Computed values

* D022 Pd3Ta (space group I4/mmm, #139), scandium at the palladium position (site 1 of 2), 1/27 substitution: hybrid DFT (HSE06) substitution energy 1.02 eV
* CaGe2P2 (space group C2/m): r²SCAN+rVV10 lattice constant a 6.598 Å, lattice constant b 3.810 Å, lattice constant c 8.409 Å, density 4.025 g/cm³, mean distance to the nearest neighbour 2.572 Å, mean distance from Ge to its 3 nearest neighbours 2.491 Å
* Co3MoNi4 (space group I4/mmm, #139): DFT (r2SCAN) formation energy 0.04 eV/atom
* MgRh2Si (space group P4/mmm, #123), mercury at the magnesium position, 1/8 substitution: optB86b-vdW density of states within about 0.4 eV of the Fermi level 0.310 states/eV per atom
* Ru6SbTi5 (space group Immm, #71), (001) face, t_film = 13.0 Å: SevenNet-l3i5 (machine-learned potential) surface energy 2.31 J/m2
* TaRuPt2 (space group P4/mmm), W substituting for Ta, 1 in 8: vdW-DF3-opt1 density of states within about 0.4 eV of the Fermi level 0.546 states/eV per atom
* Cu3STe3V (space group R3m, #160): DFT (PBEsol) mean electron effective mass 1.38 m_e
* Mn4Nb5Ru (space group P4/mmm, #123), (110) face, t_film = 6.5 Å: hybrid DFT (HSE06) (remark: doubtful: it includes the strain energy of another functional's geometry) surface energy 1.79 J/m2
* CdLaPd (space group P-62m, #189), (10-10) face, t_film = 13.2 Å: r²SCAN+D3(BJ)-ATM+SOC surface energy 1.30 J/m2
* Rb3NaRu2O8 (space group P-3m1), neutral O vacancy (2-fold site), 42-atom cell: DFT (r2SCAN) mean outward shift of the defect site's first shell of neighbours 0.296 Å, largest shift of a host atom 0.296 Å
* BS5Y6 (space group C2/m, #12), (010) face, t_film = 11.6 Å: DFT (PBEsol) density of states within about 0.2 eV of the Fermi level 0.445 states/eV per atom
* ScZrRh2 (space group Fm-3m), (110) surface, 4.6 Å film: DFT (r2SCAN) mean distance to the nearest neighbour 2.629 Å, distance between the film's outermost nuclei 2.498 Å, shortest distance between two atoms 2.606 Å
* Al8Fe4Lu (space group I4/mmm, #139): DFT (PBEsol) density of states within about 0.4 eV of the Fermi level 0.579 states/eV per atom, spin polarisation near the Fermi level -21.74 %, largest spin moment on one atom 1.351 μB; vs lab value: ordered moment 1.3 μB (for Fe)
* CuTe3TiTl (space group P2_1/m, #11): DFT (r2SCAN) lattice constant a 8.615 Å, lattice constant b 4.001 Å, lattice constant c 10.54 Å, density 6.928 g/cm³, mean distance to the nearest neighbour 2.782 Å, β of the conventional cell 112.9 °; vs lab value: a = 8.409, b = 3.956, c = 10.261 Å (single crystal, 115 K, single-crystal X-ray diffraction, on the paper's own axes)
* NiSi2Sr (space group R-3m, #166), antimony at the silicon position, 1/16 substitution: vdW-DF2 density of states within about 0.4 eV of the Fermi level 0.340 states/eV per atom
* AgPt2Sc4Zn (space group R-3m, #166), (11-20) face, t_film = 9.3 Å: AM05 work function 3.08 eV
* Ta5Mo4 (space group I4/mmm): DFT (r2SCAN) formation energy -0.17 eV/atom
* Mn2TaTi3, (101) thin film, ≈11-Å-thick layer, indices in the ordered crystal's lattice basis: DFT-LDA density of states within about 0.2 eV of the Fermi level 1.027 states/eV per atom, spin polarisation near the Fermi level -7.13 %, largest spin moment on one atom 2.800 μB
* RhPt (space group R-3m): PBEsol+DMFT largest lasting moment of a d shell in the paramagnet 0.205 μB, largest instantaneous moment of a d shell 1.319 μB, mass enhancement of the quasiparticles 1.157
* Nb2PdS4Se2 (space group C2/m, #12), aluminum at the palladium position, 1/5 substitution: PET-OMat-S (machine-learned potential) (remark: doubtful: it includes the strain energy of another functional's geometry) substitution energy -0.49 eV
* Au5Pd7 (space group C2/m, #12), (100) face, t_film = 6.4 Å: DFT (r2SCAN) work function 5.22 eV
* GaIn2P2Sb (space group Imm2, #44), lead at the gallium position, 1/5 substitution: DFT (PBEsol) (remark: doubtful: it relaxed to a cell whose proportions differ from the given one's by over 8%) substitution energy 1.70 eV
* Bi2InMgMn4Pd8 (space group C2/m, #12): DFT (PBEsol) density of states within about 0.4 eV of the Fermi level 0.455 states/eV per atom, spin polarisation near the Fermi level -18.55 %, largest spin moment on one atom 4.030 μB, energy of mixing from Mn2Pd4InBi and Mn2Pd4MgBi in the R-3m structure -1.231 meV/atom
* CrHf2N4Ti (space group I-4m2, #119): hybrid DFT (HSE06) density of states within about 0.2 eV of the Fermi level 0.271 states/eV per atom, spin polarisation near the Fermi level 15.46 %, largest spin moment on one atom 2.998 μB